How well do first-principles methods describe Ag4SiO4 (P42/n)?

Volume. Calculations give 14.53 Å³/atom with r²SCAN, 15.2 Å³/atom with GGA-PBE, 14.18 Å³/atom with r2SCAN+rVV10, 15.17 Å³/atom with HSE06, 15.27 Å³/atom with SevenNet-l3i5 (machine-learned potential), 14.12 Å³/atom with GGA-PBEsol and 14.39 Å³/atom with HSEsol. Experiment gives 14.75 Å³/atom (diffraction).

Lattice constant c. Calculations give 4.757 Å with r²SCAN and 5.025 Å with HSE06. In the lab it is 4.96 Å (diffraction).

Lattice constant a. Calculations give 7.416 Å with r²SCAN and 7.372 Å with HSE06. In the lab it is 7.317 Å (diffraction).